First-principles data

PBE gives Be8Ni4Zr (#139) a mean atomic volume of 9.9 A^3/atom.
r2SCAN+rVV10 predicts that Cs2S2O5 (P21/m) has a mean atomic volume of 19.6 A^3/atom.
r2SCAN+rVV10 predicts that InSb2Te (R-3m) has a mean atomic volume of 29.0 A^3/atom.
r2SCAN+rVV10 predicts that Cu4Na3S4 (#10) has a mean atomic volume of 17.2 A^3/atom. Experimentally, Cu4Na3S4 (Pbam) has a volume of 17.96 Å³/atom (diffraction).
PBEsol gives BaCuSb (P-6m2) a mean atomic volume of 28.0 A^3/atom.
r2SCAN+rVV10 gives InMg3S4 (#123) a mean atomic volume of 18.8 A^3/atom.
r2SCAN+rVV10 gives CaF6Ge2 (#14) a mean atomic volume of 19.6 A^3/atom.
PBEsol gives BaNaSb6 (#225) a mean atomic volume of 27.8 A^3/atom.
HSE06 gives HfKN3Ti (#63) a mean atomic volume of 13.9 A^3/atom.
r2SCAN+rVV10 gives BaRbSb (#194) a mean atomic volume of 39.6 A^3/atom.
r2SCAN+rVV10 gives Br6CdCs2Sr (#164) a mean atomic volume of 37.0 A^3/atom.
r2SCAN+rVV10 gives Be(BF4)F (Cc) a mean atomic volume of 11.3 A^3/atom.
r2SCAN gives As2CaCuY (#160) a mean atomic volume of 21.9 A^3/atom.
r2SCAN+rVV10 gives CsMo3Te3 (#176) a mean atomic volume of 29.2 A^3/atom.
r2SCAN gives rutile-type O2Re a mean atomic volume of 10.8 A^3/atom. Measurements on O2Re (Pbcn) find a volume of 10.41 Å³/atom (diffraction).
r2SCAN predicts that CaZnAs4 (F222) has a mean atomic volume of 25.5 A^3/atom.
PBE predicts that SSn2Te (#26) has a mean atomic volume of 30.3 A^3/atom.
r2SCAN predicts that HoZnBiO (P4/nmm) has a mean atomic volume of 20.1 A^3/atom.
r2SCAN+rVV10 predicts that KPb (#166) has a mean atomic volume of 38.2 A^3/atom. In the lab, KPb (I41/acd) shows a volume of 39.21 Å³/atom (diffraction).
r2SCAN gives trirutile LiNbO6W a mean atomic volume of 11.3 A^3/atom. In the lab, it shows a volume of 11.29 Å³/atom (diffraction).
r2SCAN gives AgPo2Tb (#19) a mean atomic volume of 32.1 A^3/atom.
r2SCAN+rVV10 predicts that Br4S (#59) has a mean atomic volume of 30.9 A^3/atom.
r2SCAN+rVV10 gives Be2O3Rb2 (#15) a mean atomic volume of 17.3 A^3/atom.
r2SCAN gives CdIn3 (Pm-3m) a mean atomic volume of 25.2 A^3/atom.